Calculated properties

When CsRbTe (F-43m, cubic) is calculated with LDA (remark: doubtful: it includes the strain energy of another functional's geometry), the formation energy is -1.01 eV/atom.

When Na2SnTeO6 (R3, rhombohedral) (+2% uniaxial strain along [0001]) is calculated with r2SCAN+D3(BJ)-ATM, the calculated band gap is 3.41 eV.

We ran r²SCAN on CdHg2MgSSe3 (Pm, monoclinic) and found that its mean distance from Cd to its 4 nearest neighbours is 2.636 Å and its mean distance from Hg to its 4 nearest neighbours is 2.649 Å.

When CsRb2NaF4 (Imm2, orthorhombic) is calculated with SG4, the mean electron effective mass is 0.50 m_e.

When TaPTe (C2/m) is calculated with TPSS, the density of states within about 0.4 eV of the Fermi level is 0.434 states/eV per atom.

When WSi (Amm2, orthorhombic) is calculated with PBEsol, the density of states within about 0.4 eV of the Fermi level is 0.352 states/eV per atom and the highest zone-centre vibration of the computed cell is 440.4 cm⁻¹.

We ran r²SCAN on CaLaNi2Si4 (Amm2, orthorhombic) (+1% biaxial strain in the (100) plane) and found that its lattice constant a is 3.984 Å, its lattice constant b is 4.199 Å, its lattice constant c is 16.85 Å, its density is 4.814 g/cm³, its mean distance to the nearest neighbour is 2.521 Å and its shortest distance from Si to its first shell of neighbours is 2.297 Å.

When ZnGeTe2 (P3m1) is calculated with r2SCAN+rVV10, the volume is 28.1 Å³/atom.

When PdAuAg (I4mm, tetragonal) is calculated with EAM (force field), the elastic constant C44 is 53.90 GPa, the Poisson's ratio (Hill average) is 0.384, the longitudinal speed of sound in a polycrystal is 3.741 km/s, the transverse speed of sound in a polycrystal is 1.626 km/s and the elastic Debye temperature is 216.4 K.

When InGa7Se6S2 (P3m1, trigonal) (+1% uniaxial strain along [11-20]) is calculated with HSEsol+SOC, the calculated band gap is 1.56 eV.

We ran HSEsol on YZn2AlSi (Imm2, orthorhombic) and found that its calculated band gap is 0.00 eV.

We ran r²SCAN on CdZnS2 (P-4m2, tetragonal) (+0.8% uniaxial strain along [001]) and found that its lattice constant a is 3.943 Å, its lattice constant c is 5.756 Å, its density is 4.489 g/cm³, its mean distance to the nearest neighbour is 2.399 Å, its shortest distance from Zn to its first shell of neighbours is 2.355 Å and its longest distance from Zn to its first shell of neighbours is 2.355 Å.

We ran PET-MAD-S 1.6 (machine-learned potential) on YHfAs (P4/nmm, tetragonal) and found that its bulk modulus is 83 GPa.

We ran LDA on Ta2CO (P3m1, trigonal) (on the lattice of Ta2CN) and found that its density of states within about 0.2 eV of the Fermi level is 0.177 states/eV per atom and its mean Fermi velocity is 3.534 10⁵ m/s.

As measured, PbS0.5Se0.5 (alloy, Fm-3m) at ambient pressure has a band gap of 0.33 eV (300 K). When Pb2SSe (I4_1/amd, tetragonal) (at 3 GPa) is calculated with LDA (VWN) (remark: doubtful: the gap is so narrow that the bands may be crossed or inverted), the calculated smallest direct gap is 0.092 eV.

When Al3P2As (C222, orthorhombic) is calculated with GFN1-xTB (tight binding), the elastic Debye temperature is 422.3 K.

When SnSi7C2Ge6 (Imm2, orthorhombic) is calculated with LDA, the density of states within about 0.4 eV of the Fermi level is 0.197 states/eV per atom.

When Ag2ZnVTe4 (I-4, tetragonal) is calculated with PET-OMat-S (machine-learned potential), the lowest optical phonon at the zone centre (negative if imaginary) is 34.12 cm⁻¹.

We ran r²SCAN on Sc4PAsBi2 (P2/m, monoclinic) and found that its lowest optical phonon at the zone centre (negative if imaginary) is 71.37 cm⁻¹.

We ran HISS on BaPt2As (I-42d, tetragonal) (at 0.5 GPa) and found that its calculated band gap is 0.00 eV.

When ScNbCo4 (F-43m, cubic) is calculated with PET-OMat-S (machine-learned potential), the bulk modulus is 166 GPa.

When Sr2Fe2OS2Cl2 (I4/mmm, tetragonal) is calculated with HSE06 (remark: doubtful), the calculated band gap is 1.83 eV.

We ran PBEsol on MgZn5S3Te3 (P3m1, trigonal) (remark: without LO-TO splitting) and found that its highest zone-center phonon frequency is 379 cm-1.

We ran r2SCAN+rVV10 on Li2CdPbO4 (I-42m) and found that its calculated smallest direct gap is 1.141 eV.

When CaMg2P2 (P-3m1, trigonal) is calculated with vdW-DF3-opt1, the volume is 21.1 Å³/atom.

When CdPb3Sn2Se4Te2 (C2, monoclinic) is calculated with r2SCAN+SOC (remark: doubtful: it includes the strain energy of another functional's geometry), the formation energy is -0.45 eV/atom.

We ran PBEsol on Au2CaSiTe4 (I-42m, tetragonal) and found that its lowest optical phonon at the zone centre (negative if imaginary) is -31.52 cm⁻¹.

We ran HSE06 on Ca2Rh3Ni (R-3m, rhombohedral) (-1% uniaxial strain along [1-100]) and found that its calculated band gap is 0.00 eV.

We ran OFR2 on Ti2TaSn (Ama2, orthorhombic) (remark: doubtful: it includes the strain energy of another functional's geometry) and found that its formation energy is -0.22 eV/atom.

We ran HSE06 on SrZrN2 (P4/nmm, tetragonal) (on the lattice of SrTiN2) and found that its calculated smallest direct gap is 2.079 eV.

As measured, PtSe2 (1T, P-3m1) has a band gap of 0.62 eV (film, bilayer, scanning tunneling spectroscopy). When 1T-PtSe2 (P-3m1, trigonal) (+2.25% shear strain between [11-20] and [0001]) is calculated with LDA (remark: doubtful: it relaxed to a cell whose proportions differ from the given one's by over 8%), the calculated band gap is 0.00 eV.

When AuSbAs (P3m1, trigonal) is calculated with LDA, the volume is 21.1 Å³/atom.